compound & symmetry & lab value & method & shear modulus [GPa] & Young's modulus [GPa] \\
\hline
Mg3N2 & P-3m1 & - & r2SCAN & 49 & 130 \\
Al3Mn & P-1 & - & r2SCAN & 46 & 116 \\
InSiS3 & P-31m & - & r2SCAN & 15 & 37 \\
Cu2SrGeS4 & I-42m & - & r2SCAN & 20 & 55 \\
Ir2NbTi & P4/mmm & - & r2SCAN & 113 & 295 \\
C3N3F3 & C2/c & - & r2SCAN+D4 & 4 & 10 \\
In4Fe8Sc & I4/mmm & - & r2SCAN & 54 & 140 \\
FeRh6B3 & Cm & - & r2SCAN & 66 & 182 \\
Ti3GeC2 MAX phase & - & shear modulus 141 GPa (speed of sound), Young's modulus 347 GPa (polycrystal, 298 K, resonant ultrasound spectroscopy) & r2SCAN & 139 & 334 \\
Ga2Ni2Si & P-3m1 & - & r2SCAN & 82 & 210 \\
MgCoGa & Imma & - & PBEsol & 67 & 168 \\
Li2CrO4 & R-3 & - & r2SCAN+U & 18 & 47 \\